First-principles data

| Compound | Space group | Theory | Remark | Result | experiment |
|---|---|---|---|---|---|
| MoRu11 | R32 | PET-OMAD-S (machine-learned potential) | - | arithmetic mean of the Voigt and Reuss shear moduli 177.0 GPa; polycrystalline Young's modulus (Hill) 448.3 GPa; elastic modulus C11 555.1 GPa; elastic modulus C12 194.0 GPa; elastic modulus C13 193.7 GPa; elastic modulus C33 609.3 GPa | - |
| Ta2Nb3C5 | C2/m | SevenNet-l3i5 (machine-learned potential) | - | arithmetic mean of the Voigt and Reuss shear moduli 162.6 GPa; polycrystalline Young's modulus (Hill) 414.6 GPa; Poisson's ratio (Voigt–Reuss–Hill average) 0.275; isotropic aggregate VP 7.156 km s⁻¹; polycrystalline shear wave velocity 3.984 km s⁻¹; ΘD (elastic) 587.5 K | - |
| tetragonal WO₃ | P4/nmm, no. 129 | DFT-PBE | - | arithmetic mean of the Voigt and Reuss shear moduli 90.86 GPa; polycrystalline Young's modulus (Hill) 228.2 GPa; elastic modulus C11 332.9 GPa; elastic modulus C12 190.3 GPa; elastic modulus C13 83.61 GPa | - |
| ordered Mg₀.₈Zn₀.₂O | I4/mmm, no. 139 | MACE-MPA-0 (machine-learned potential) | - | arithmetic mean of the Voigt and Reuss shear moduli 100.6 GPa; polycrystalline Young's modulus (Hill) 247.6 GPa; elastic modulus C11 302.5 GPa; elastic modulus C12 56.23 GPa; elastic modulus C13 102.4 GPa; elastic modulus C33 251.3 GPa | - |
| cubic K3Bi | Fm-3m | DFT (LDA) | - | arithmetic mean of the Voigt and Reuss shear moduli 8.68 GPa; polycrystalline Young's modulus (Hill) 22.15 GPa; elastic modulus C11 20.65 GPa; elastic modulus C12 14.36 GPa; elastic modulus C44 16.62 GPa | - |
| MnCoB₂ | Pmn2₁, no. 31 | PET-OMat-S (machine-learned potential) | - | arithmetic mean of the Voigt and Reuss shear moduli 149.0 GPa; polycrystalline Young's modulus (Hill) 378.5 GPa | - |
| ordered HgS₀.₈Se₀.₂ | I4̄m2, no. 119 | Stillinger-Weber (force field) | - | arithmetic mean of the Voigt and Reuss shear moduli 22.94 GPa; polycrystalline Young's modulus (Hill) 61.53 GPa; elastic modulus C11 98.29 GPa; elastic modulus C12 42.63 GPa; elastic modulus C13 53.16 GPa; elastic modulus C33 87.38 GPa | - |
| Cu4GeSiO8 | I-4 | SevenNet-0 (machine-learned potential) | doubtful: it relaxed to a cell whose proportions differ from the given one's by over 8% | arithmetic mean of the Voigt and Reuss shear moduli 19.99 GPa; polycrystalline Young's modulus (Hill) 56.59 GPa; elastic modulus C11 157.1 GPa; elastic modulus C12 123.6 GPa; elastic modulus C13 96.99 GPa; elastic modulus C33 108.0 GPa | - |
| zircon-type BTaO₄ | - | DFT-PBEsol | - | arithmetic mean of the Voigt and Reuss shear moduli 164.9 GPa; polycrystalline Young's modulus (Hill) 416.2 GPa; elastic modulus C11 585.4 GPa; elastic modulus C12 42.41 GPa; elastic modulus C13 188.1 GPa | - |
| ordered Cd₀.₅Zn₀.₅S | P3m1, no. 156 | DFT-PBEsol | - | arithmetic mean of the Voigt and Reuss shear moduli 23.18 GPa; polycrystalline Young's modulus (Hill) 62.38 GPa; elastic modulus C11 95.45 GPa; elastic modulus C12 52.04 GPa; elastic modulus C13 46.75 GPa | - |
| BaTiS3 | R3m | DFT-PBEsol | - | arithmetic mean of the Voigt and Reuss shear moduli 34.78 GPa; polycrystalline Young's modulus (Hill) 89.67 GPa; total energy with respect to the Amm2 structure -0.78 meV per atom; Poisson's ratio (Voigt–Reuss–Hill average) 0.289; isotropic aggregate VP 5.236 km s⁻¹; polycrystalline shear wave velocity 2.851 km s⁻¹ | - |
| Cd₂PCl | R3m, no. 160 | PBE+D3(BJ) | - | arithmetic mean of the Voigt and Reuss shear moduli 7.69 GPa; polycrystalline Young's modulus (Hill) 21.43 GPa; elastic modulus C11 64.86 GPa; elastic modulus C12 47.50 GPa; elastic modulus C13 16.59 GPa; elastic modulus C33 38.30 GPa | - |
| SnSi3Ge4 | P-43m | GFN1-xTB (tight binding) | - | arithmetic mean of the Voigt and Reuss shear moduli 31.86 GPa; polycrystalline Young's modulus (Hill) 83.69 GPa; elastic modulus C11 107.3 GPa; elastic modulus C12 58.51 GPa; elastic modulus C44 38.11 GPa; Poisson's ratio (Voigt–Reuss–Hill average) 0.313 | - |
| Mg₃Sn | P6₃/mmc, no. 194 | PET-OMat-S (machine-learned potential) | - | arithmetic mean of the Voigt and Reuss shear moduli 14.18 GPa; polycrystalline Young's modulus (Hill) 38.20 GPa; Poisson's ratio (Voigt–Reuss–Hill average) 0.347; isotropic aggregate VP 4.152 km s⁻¹; polycrystalline shear wave velocity 2.010 km s⁻¹; ΘD (elastic) 237.7 K | - |
| Bi4AsO4I | C2/m | MACE-MPA-0 (machine-learned potential) | - | arithmetic mean of the Voigt and Reuss shear moduli 26.25 GPa; polycrystalline Young's modulus (Hill) 65.50 GPa | - |
| Mg6CdS7 | R-3m | MACE-MPA-0 (machine-learned potential) | - | arithmetic mean of the Voigt and Reuss shear moduli 42.30 GPa; polycrystalline Young's modulus (Hill) 106.1 GPa; elastic modulus C11 131.2 GPa; elastic modulus C12 43.59 GPa; elastic modulus C13 40.97 GPa; elastic modulus C33 134.1 GPa | - |
| InGaS2 | R3m | SevenNet-l3i5+D3(BJ) (machine-learned potential) | - | arithmetic mean of the Voigt and Reuss shear moduli 10.19 GPa; polycrystalline Young's modulus (Hill) 27.49 GPa; elastic modulus C11 79.05 GPa; elastic modulus C12 37.26 GPa; elastic modulus C13 11.19 GPa; elastic modulus C33 33.40 GPa | - |
| Ba₃Mg₂CdB₃O₉F₃ | R3, no. 146 | SevenNet-0 (machine-learned potential) | - | arithmetic mean of the Voigt and Reuss shear moduli 24.94 GPa; polycrystalline Young's modulus (Hill) 67.37 GPa; elastic modulus C11 111.1 GPa; elastic modulus C12 66.94 GPa; elastic modulus C13 49.92 GPa; elastic modulus C33 120.4 GPa | - |
| RuNiPt2 | P4/mmm | PET-OMat-S (machine-learned potential) | - | arithmetic mean of the Voigt and Reuss shear moduli 98.12 GPa; polycrystalline Young's modulus (Hill) 258.9 GPa; elastic modulus C11 328.1 GPa; elastic modulus C12 204.2 GPa; elastic modulus C13 185.9 GPa; elastic modulus C33 344.5 GPa | - |
| FeMnPdNi | Pmmm, no. 47 | MACE-MPA-0 (machine-learned potential) | - | arithmetic mean of the Voigt and Reuss shear moduli 73.05 GPa; polycrystalline Young's modulus (Hill) 188.6 GPa; Poisson's ratio (Voigt–Reuss–Hill average) 0.291; isotropic aggregate VP 5.336 km s⁻¹; polycrystalline shear wave velocity 2.897 km s⁻¹; ΘD (elastic) 407.6 K | - |
| Ag₃Ni | Pm3̄m, no. 221 | EAM (force field) | - | arithmetic mean of the Voigt and Reuss shear moduli 40.81 GPa; polycrystalline Young's modulus (Hill) 109.8 GPa; elastic modulus C11 148.9 GPa; elastic modulus C12 103.1 GPa; elastic modulus C44 60.10 GPa; Poisson's ratio (Voigt–Reuss–Hill average) 0.345 | - |
| ordered BiTe₀.₅Se₀.₅ | P3m1, no. 156 | PET-OMAD-S+D3(BJ) (machine-learned potential) | - | arithmetic mean of the Voigt and Reuss shear moduli 18.71 GPa; polycrystalline Young's modulus (Hill) 49.71 GPa; elastic modulus C11 72.44 GPa; elastic modulus C12 29.82 GPa; elastic modulus C13 42.37 GPa; elastic modulus C33 60.68 GPa | - |
| ZrHf3O8 | C222 | SevenNet-l3i5+D3(BJ) (machine-learned potential) | - | arithmetic mean of the Voigt and Reuss shear moduli 42.05 GPa; polycrystalline Young's modulus (Hill) 117.3 GPa; Poisson's ratio (Voigt–Reuss–Hill average) 0.395; isotropic aggregate VP 5.732 km s⁻¹; polycrystalline shear wave velocity 2.387 km s⁻¹; ΘD (elastic) 332.4 K | - |
| MnFeNi₄Pt₂ | P4̄m2, no. 115 | PET-OMat-S (machine-learned potential) | - | arithmetic mean of the Voigt and Reuss shear moduli 89.36 GPa; polycrystalline Young's modulus (Hill) 223.2 GPa; elastic modulus C11 218.9 GPa; elastic modulus C12 111.1 GPa; elastic modulus C13 110.5 GPa; elastic modulus C33 233.1 GPa | - |
| rock-salt BaSe | Fm3̄m, no. 225 | PET-OMat-S+D3(BJ) (machine-learned potential) | - | arithmetic mean of the Voigt and Reuss shear moduli 21.80 GPa; polycrystalline Young's modulus (Hill) 55.00 GPa; elastic modulus C11 90.79 GPa; elastic modulus C12 12.19 GPa; elastic modulus C44 14.37 GPa; Poisson's ratio (Voigt–Reuss–Hill average) 0.261 | - |
| TiSn₂S₅Se | P3m1, no. 156 | MACE-MPA-0+D3(BJ) (machine-learned potential) | - | arithmetic mean of the Voigt and Reuss shear moduli 22.79 GPa; polycrystalline Young's modulus (Hill) 56.75 GPa; elastic modulus C11 128.8 GPa; elastic modulus C12 40.98 GPa; elastic modulus C13 10.42 GPa; elastic modulus C33 33.59 GPa | - |
| CdTe | - | DFT-PBEsol | - | arithmetic mean of the Voigt and Reuss shear moduli 14.58 GPa; polycrystalline Young's modulus (Hill) 39.21 GPa; elastic modulus C11 53.75 GPa; elastic modulus C12 36.13 GPa; elastic modulus C44 20.44 GPa | shear modulus = 14.2 GPa, Young's modulus = 37 GPa (zincblende), C11 = 53.8 GPa (293 K), C12 = 36.5 GPa (cubic, single crystal, 300 K, ultrasonic or resonance frequency), C44 = 19.9 GPa (cubic, single crystal) |
| Ba₃ZrSn₂O₉ | P3̄m1, no. 164 | DFT-r2SCAN | - | arithmetic mean of the Voigt and Reuss shear moduli 100.4 GPa; polycrystalline Young's modulus (Hill) 249.2 GPa; elastic modulus C11 293.8 GPa; elastic modulus C12 93.48 GPa; elastic modulus C13 94.69 GPa | - |
| ordered InP₀.₅As₀.₂₅Sb₀.₂₅ | Amm2, no. 38 | DFT-PBE | - | arithmetic mean of the Voigt and Reuss shear moduli 25.26 GPa; polycrystalline Young's modulus (Hill) 64.69 GPa; Poisson's ratio (Voigt–Reuss–Hill average) 0.281; empirical-model Hv 3.814 GPa; isotropic aggregate VP 4.057 km s⁻¹; polycrystalline shear wave velocity 2.240 km s⁻¹ | - |
| Ba₂SnRuO₆ | P4/mmm, no. 123 | SevenNet-l3i5 (machine-learned potential) | - | arithmetic mean of the Voigt and Reuss shear moduli 74.22 GPa; polycrystalline Young's modulus (Hill) 190.3 GPa; elastic modulus C11 248.8 GPa; elastic modulus C12 100.3 GPa; elastic modulus C13 92.10 GPa; elastic modulus C33 243.9 GPa | - |
| LaScAl₂O₆ | P4/mmm, no. 123 | MACE-MPA-0+D3(BJ) (machine-learned potential) | - | arithmetic mean of the Voigt and Reuss shear moduli 112.3 GPa; polycrystalline Young's modulus (Hill) 285.3 GPa; elastic modulus C11 345.0 GPa; elastic modulus C12 146.9 GPa; elastic modulus C13 124.7 GPa; elastic modulus C33 378.3 GPa | - |
| GaN | - | PET-OMat-S (machine-learned potential) | - | arithmetic mean of the Voigt and Reuss shear moduli 116.6 GPa; polycrystalline Young's modulus (Hill) 284.9 GPa; elastic modulus C11 340.8 GPa; elastic modulus C12 104.2 GPa; elastic modulus C13 70.58 GPa; elastic modulus C33 366.5 GPa | shear modulus = 121 GPa (hexagonal, Voigt average of measured single-crystal stiffnesses), Young's modulus = 294 GPa, C11 = 390 GPa (single crystal, 300 K), C12 = 145 GPa (wurtzite, single crystal, bulk), C13 = 106 GPa (wurtzite, single crystal, bulk), C33 = 399 GPa (wurtzite) |